When MnFe$_{5}$PtCo intermetallic in Amm2, orthorhombic (at 7.5 GPa) is calculated with TASK, the magnetic moment per atom is 2.47 μ_B/atom. When IrCo$_{4}$Ni intermetallic in P3m1, trigonal is calculated with LDA, the magnetic moment per atom is 1.10 μ_B/atom. When Fe8Rh3Pd2Ni3 in Amm2 is calculated with PBEsol, the magnetic moment per atom is 1.57 μ_B/atom. Experiment gives ZrCo2Sn (Fm-3m) a saturation moment per atom of 0.41 μB. We ran HSEsol on L21 ZrCo$_{2}$Sn and found that its magnetic moment per atom is 0.52 μ_B/atom. When Mn$_{2}$IrCo$_{2}$PdAl$_{2}$ in Pmmm, orthorhombic is calculated with PBEsol, the magnetic moment per atom is 1.12 μ_B/atom. When Fe$_{2}$In$_{3}$ intermetallic in P-3m1, trigonal (+2% biaxial strain in the (0001) plane, other dimensions held) is calculated with PBEsol, the magnetic moment per atom is 0.89 μ_B/atom. We ran PBEsol on Co3Cu2Ni in C2/m and found that its magnetic moment per atom is 0.89 μ_B/atom. We ran PBEsol on Mn2CoNi9 in P4/mmm and found that its magnetic moment per atom is 1.14 μ_B/atom. Experimentally, YNi3 (R-3m) has a saturation moment per atom of 0.03 μB (magnetic measurement). When YNi3 in R-3m is calculated with r2SCAN, the magnetic moment per atom is 0.16 μ_B/atom. When Fe$_{2}$Co$_{2}$Pd$_{3}$ intermetallic in R3m, rhombohedral (+2.4% biaxial strain in the (0001) plane, other dimensions held) is calculated with r2SCAN, the magnetic moment per atom is 1.56 μ_B/atom. When Fe$_{6}$BSi$_{2}$ in P-62m, hexagonal is calculated with HSEsol, the magnetic moment per atom is 1.59 μ_B/atom. When Fe$_{7}$Co$_{5}$PtNi intermetallic in P4mm, tetragonal is calculated with r2SCAN, the magnetic moment per atom is 2.24 μ_B/atom.